Computed values

[r²SCAN+D4] SICl3 in No. 217: magnetization M = 0.00 μB/atom
[r2SCAN] Mn3Co3B2 in No. 4: density ρ = 7.44 g/cm^3, cohesive energy Ec = 4.76 eV per atom, DOS(EF) = 0.50 per eV per atom
[r²SCAN+rVV10] Mn4P2S in R-3m: magnetization M = 0.00 μB/atom
[PBE] Li2BeF4 in No. 227: cell volume per atom = 8.7 Å³ per atom [lab value: Li2BeF4 (R-3): volume 10.82 Å³/atom (diffraction)]
[HSE06] LiVF3 in No. 148: calculated energy gap = 4.40 eV
[r²SCAN+rVV10] K2HgO2 in No. 139: density ρ = 5.00 g/cm^3, signed distance to the hull of all other phases (positive above) = -223 meV/atom, cohesive energy Ec = 2.88 eV per atom
[r2SCAN] MgZn2-type BaMg2: density ρ = 3.03 g/cm^3, signed distance to the hull of all other phases (positive above) = -26 meV/atom, cohesive energy Ec = 1.92 eV per atom, DOS(EF) = 0.82 per eV per atom
[r²SCAN+U] PbCrO3 in Pnma: magnetization M = 0.43 μB/atom